Computed values

Calculations on silver ruthenium fluoride (AgRuF7) [C2/m] with DFT-r2SCAN yield an atomic volume of 17.8 A^3/atom. In experiments on AgRuF7 (P21/c), the volume is 14.41 Å³/atom (diffraction).

Calculations on calcium cobalt ruthenium silicide (CaCoRu2Si2) [Cmmm] with DFT-r2SCAN yield an atomic volume of 15.3 A^3/atom.

With DFT-r2SCAN, we obtain for K2HgPdF6 [R-3] an atomic volume of 16.3 A^3/atom.

Calculations on LiMgFeF6 [Cmmm] with r2SCAN+U yield an atomic volume of 10.8 A^3/atom.

Calculations on F3OTa [P21] with r2SCAN+rVV10 yield an atomic volume of 12.9 A^3/atom.

Calculations on intermetallic Fe2Al5 [C2/m] with DFT-r2SCAN yield an atomic volume of 14.4 A^3/atom.

With r2SCAN+rVV10, we obtain for sodium calcium lanthanum antimonide (NaCaLa2Sb3) [Cc] an atomic volume of 32.0 A^3/atom.

Calculations on EuHO2V [P4/mmm] with DFT-r2SCAN yield an atomic volume of 11.1 A^3/atom.

With DFT-r2SCAN, we obtain for B4CTi2V [P63/mmc] an atomic volume of 8.6 A^3/atom.

Calculations on RhPt2 [Pnma] with DFT-r2SCAN yield an atomic volume of 14.9 A^3/atom.

With DFT-PBE, we obtain for Gd2S3-type Sc2O3 [Pnma] an atomic volume of 10.6 A^3/atom. As measured, Sc2O3 (Ia-3) has a volume of 11.80 Å³/atom (diffraction).

With DFT-HSE06, we obtain for lanthanum aluminum hydride (LaAlH6) [R-3m] an atomic volume of 9.6 A^3/atom.

Calculations on In2SnS4 [P3m1] with DFT-r2SCAN yield an atomic volume of 25.7 A^3/atom.

With r2SCAN+rVV10, we obtain for mercury gallium selenide (Hg3Ga4Se9) [C2] an atomic volume of 25.6 A^3/atom.

Calculations on LiBiCr2O6 [R3] with DFT-r2SCAN yield an atomic volume of 10.5 A^3/atom.

With DFT-r2SCAN, we obtain for CsTaTe3 [P63/mmc] an atomic volume of 37.4 A^3/atom.